With r²SCAN+U, we obtain for La15Ni9O32 [#1] a V/N of 13.5 A^3/atom. With r²SCAN+rVV10, we obtain for Ba2La2Sb3 [#199] a V/N of 35.9 A^3/atom. With r²SCANh, we obtain for Al7TiV7BO28 [#1] a V/N of 11.0 A^3/atom. Calculations on MgHfTa2O8 [#15] with HSE06 hybrid DFT yield a V/N of 11.5 A^3/atom. Measurements on Cu3Mg(OH)6Cl2 (P-3m1) find a volume of 10.88 Å³/atom (293 K, diffraction). Calculations on haydeeite (Cu3Mg(OH)6Cl2) with r²SCAN+U+rVV10 yield a V/N of 10.6 A^3/atom. With r2SCAN meta-GGA, we obtain for Fe14AlSi [P4/mmm] a V/N of 11.7 A^3/atom. With r²SCAN+rVV10, we obtain for LaAgTe2 [#166] a V/N of 31.2 A^3/atom. With r²SCANh, we obtain for Cs8Hf2Zr2Ti11GeO35Te [#1] a V/N of 18.0 A^3/atom. Calculations on CoSbSe [#61] with r²SCAN+rVV10 yield a V/N of 18.1 A^3/atom. With r2SCAN meta-GGA, we obtain for LuNb3O6 [#182] a V/N of 12.5 A^3/atom. Calculations on Mn15Co21Zn2 [#2] with r2SCAN meta-GGA yield a V/N of 11.7 A^3/atom. As measured, TiS2 (P-3m1) has a volume of 19.14 Å³/atom (diffraction). With r²SCAN+D4, we obtain for 1T-TiS2 [P-3m1] a V/N of 19.5 A^3/atom.